- klockmannite CuSe (P63/mmc), +1.2% biaxial strain in the (0001) plane: LDA lattice constant a 3.964 Å, lattice constant c 16.92 Å, density 6.165 g/cm³, mean distance to the nearest neighbour 2.344 Å, shortest distance from Se to its first shell of neighbours 2.289 Å, longest distance from Se to its first shell of neighbours 2.412 Å [measured: unstrained CuSe (B18, P63/mmc): a = 3.976, c = 17.243 Å; unstrained CuSe (klockmannite, P63/mmc): density = 6.122 g/cm³ (298 K, X-ray density)]
- In₃GaSe₂S₂ (R3m), biaxially strained by +0.8% in the (0001) plane: r²SCAN+D3(BJ) lattice constant a 3.900 Å, lattice constant c 48.96 Å, density 4.915 g/cm³, mean distance to the nearest neighbour 2.548 Å, shortest distance from Ga to its first shell of neighbours 2.435 Å, longest distance from Ga to its first shell of neighbours 2.622 Å
- h-BN, under an applied pressure of 3 GPa: r²SCAN+rVV10 lattice constant a 2.495 Å, lattice constant c 6.189 Å, density 2.471 g/cm³, mean distance to the nearest neighbour 1.440 Å, shortest distance from N to its first shell of neighbours 1.440 Å, longest distance from N to its first shell of neighbours 1.440 Å [measured: BN (hexagonal B12, P63/mmc) at ambient pressure: a = 2.52, c = 6.7 Å; BN (hexagonal, P63/mmc) at ambient pressure: density = 2.3 g/cm³ (theoretical full density)]
- Sc₂TaVAl₂As₂ (Pm), under an applied pressure of 3 GPa: PBEsol lattice constant a 5.184 Å, lattice constant b 3.738 Å, lattice constant c 6.723 Å, density 6.701 g/cm³, mean distance to the nearest neighbour 2.564 Å, shortest distance from V to its first shell of neighbours 2.594 Å
- Ag₂MnSe₂O₈ (C2/c): PBE+U lattice constant a 10.74 Å, lattice constant b 8.604 Å, lattice constant c 9.926 Å, β of the conventional cell 122.2 °
- zirconium tin platinum sulfide ZrSn₂PtS₈ (C2/m): r²SCAN lattice constant a 12.51 Å, lattice constant b 7.392 Å, lattice constant c 7.130 Å, density 4.716 g/cm³, mean distance to the nearest neighbour 2.474 Å, β of the conventional cell 123.5 °
- Cr₃CoS₄Br₄, free-standing 2D crystal, uniaxial strain of -1.2% parallel to the shortest primitive vector: PBEsol lattice constant a 4.538 Å, lattice constant b 6.901 Å, mean distance to the nearest neighbour 2.342 Å, height between the outermost atoms 5.585 Å, shortest distance from Br to its first shell of neighbours 2.410 Å, longest distance from Br to its first shell of neighbours 2.489 Å
- HfTi₂GeO₈ (Pmm2): PBEsol lattice constant a 3.787 Å, lattice constant b 3.793 Å, lattice constant c 9.873 Å, density 5.559 g/cm³, mean distance to the nearest neighbour 1.933 Å
- Ga2AlP3 (Cc): PBEsol lattice constant a 6.673 Å, lattice constant b 11.56 Å, lattice constant c 6.673 Å, density 3.550 g/cm³, mean distance to the nearest neighbour 2.357 Å, β of the conventional cell 109.5 °
- cerium palladium germanide CePd₂Ge₂ (I4/mmm), under an applied pressure of 8 GPa: r²SCAN lattice constant a 4.185 Å, density 9.386 g/cm³, mean distance to the nearest neighbour 2.580 Å, mean distance from the Ce site to its 16 nearest neighbours 3.231 Å [measured: CePd2Ge2 (ThCr2Si2-type tetragonal, I4/mmm) at ambient pressure: a = 4.341, c = 10.042 Å (x-ray powder diffraction)]
- K3NaMnCl6 (R-3c), no spin: LDA lattice constant a 11.33 Å, lattice constant c 13.26 Å, density 2.758 g/cm³, mean distance to the nearest neighbour 2.536 Å [measured: K3NaMnCl6 (R-3c): a = 12.097, c = 13.956 Å (diffraction)]
- Co₂SiGe (Pmc2₁): PBE lattice constant a 3.045 Å, lattice constant b 6.083 Å, lattice constant c 5.372 Å, density 7.295 g/cm³, mean distance to the nearest neighbour 2.310 Å, shortest distance from Ge to its first shell of neighbours 2.334 Å
- Zr-Co-Al compound Zr₆CoAl₂ (P-62m), +4.5% strain applied along the [11-20] axis: PBEsol lattice constant a 7.864 Å, lattice constant c 3.250 Å, density 6.129 g/cm³, mean distance to the nearest neighbour 2.760 Å, shortest distance from Zr to its first shell of neighbours 2.562 Å, longest distance from Zr to its first shell of neighbours 3.321 Å [measured: unstrained Zr6CoAl2 (β1-K2UF6 type, P-62m): a = 7.93, c = 3.31 Å (X-ray powder diffraction), density = 6.08 g/cm³ (X-ray density, X-ray powder diffraction)]
- barium strontium cadmium arsenide BaSrCd₄As₄ (P-3m1), under an applied pressure of 2 GPa: r²SCAN lattice constant a 4.468 Å, lattice constant c 14.98 Å, density 6.246 g/cm³, mean distance to the nearest neighbour 2.816 Å, shortest distance from Ba to its first shell of neighbours 3.270 Å, longest distance from Ba to its first shell of neighbours 3.270 Å
- hafnium zirconium titanium oxide HfZrTi₂O₈ (Pmmm), biaxially strained by +2% in the (001) plane: PBE lattice constant a 3.186 Å, lattice constant b 6.868 Å, lattice constant c 6.718 Å, density 5.573 g/cm³, mean distance to the nearest neighbour 2.043 Å, shortest distance from O to its first shell of neighbours 2.032 Å
- sodium chromium nickel oxide NaCr₃Ni₂O₈ (Cm): PBE+U lattice constant a 10.44 Å, lattice constant b 5.971 Å, lattice constant c 6.144 Å, β of the conventional cell 125.9 °
- indium gallium aluminum phosphide InGa₃Al₂P₆ (P-4m2): PBEsol lattice constant a 3.903 Å, lattice constant c 16.58 Å, density 3.707 g/cm³, mean distance to the nearest neighbour 2.379 Å, shortest distance from Al to its first shell of neighbours 2.371 Å, longest distance from Al to its first shell of neighbours 2.372 Å
- CrTe2, sheet: PBE lattice constant a 3.697 Å, mean distance to the nearest neighbour 2.704 Å, height between the outermost atoms 3.321 Å
- TaNbW₂C₂N₂ (Pmm2), biaxially strained by +4.5% in the (001) plane: r²SCAN lattice constant a 2.988 Å, lattice constant b 3.068 Å, lattice constant c 9.946 Å, density 12.63 g/cm³, mean distance to the nearest neighbour 2.232 Å, shortest distance from Ta to its first shell of neighbours 2.207 Å
- W-Mo compound WMo (P4/mmm): PBE lattice constant a 3.170 Å, lattice constant c 9.516 Å, density 14.58 g/cm³, mean distance to the nearest neighbour 2.744 Å, shortest distance from W to another atom 2.745 Å
- MoReSe4 (P-6m2), at 4.5 GPa: r²SCAN+D3(BJ) lattice constant a 3.255 Å, lattice constant c 12.32 Å, density 8.786 g/cm³, mean distance to the nearest neighbour 2.505 Å, shortest distance from Mo to its first shell of neighbours 2.511 Å, longest distance from Mo to its first shell of neighbours 2.511 Å
- magnesium tin nitride MgSnN₂ (P3m1), under an applied pressure of 10 GPa: PBEsol lattice constant a 3.349 Å, lattice constant c 5.389 Å, density 5.424 g/cm³, mean distance to the nearest neighbour 2.006 Å, shortest distance from Mg to its first shell of neighbours 2.013 Å, longest distance from Mg to its first shell of neighbours 2.066 Å
- rubidium iron chloride RbFeCl₃ (P6₃/mmc), biaxially strained by +1% in the (0001) plane: r²SCAN lattice constant a 7.185 Å, lattice constant c 5.860 Å, density 3.140 g/cm³, mean distance to the nearest neighbour 2.701 Å, shortest distance from Cl to its first shell of neighbours 2.478 Å, longest distance from Cl to its first shell of neighbours 2.478 Å [measured: unstrained RbFeCl3 (CsNiCl3 type, P63/mmc): a = 7.06, c = 6.02 Å]
- Sb₂Te₃ (R-3m), biaxially strained by +3% in the (0001) plane: PBE+D3(BJ) lattice constant a 4.402 Å, lattice constant c 28.86 Å, density 6.440 g/cm³, mean distance to the nearest neighbour 3.064 Å, shortest distance from Sb to its first shell of neighbours 3.036 Å, longest distance from Sb to its first shell of neighbours 3.177 Å [measured: unstrained Sb2Te3 (R-3m): a = 4.25 Å (hexagonal cell), density = 6.57 g/cm³]